First-principles data

* AlGa2N3 (Cmc21), -4.5% uniaxial strain along [001]: HSE06@PBE calculated E<sub>g</sub> 4.01 eV [experiment: AlGa2N3 (alloy, P63mc): band gap 4.09 eV (film, photoluminescence peak)]
* TeO<sub>2</sub> (P4<sub>2</sub>/mbc): HSE06+D3(BJ) calculated E<sub>g</sub> 4.79 eV [experiment: TeO2 (P41212): optical gap 3.69 eV (from a Tauc plot for an indirect gap, at room temperature, by diffuse reflectance, on a powder)]
* In<sub>8</sub>Al<sub>2</sub>P<sub>8</sub>BiSb (Pm): HSE06 calculated E<sub>g</sub> 0.54 eV
* AuCu<sub>2</sub>InSn<sub>4</sub> (P-3m1): SOGGA calculated E<sub>g</sub> 0.00 eV